Formula & Symmetry & System & Functional & Calculated bandgap energy [eV] & measured \\
\hline
NaLi2CuTiSe4 & P-42m, No. 111 & at 4 GPa & PBE & 1.57 & - \\
Ta2Nb2CN3 & Cm, No. 8 & ε_[100] = -1.5%, uniaxial & r²SCAN & 0.00 & - \\
ordered InSbS1.5Te1.5 & Cm, No. 8 & at the lattice parameters of Bi2Sb2S3Te3 & PBEsol & 0.54 & - \\
β-TaNO & P21/c & - & r²SCAN & 2.35 & optical gap = 2.4 eV (at an unstated temperature, by diffuse reflectance) \\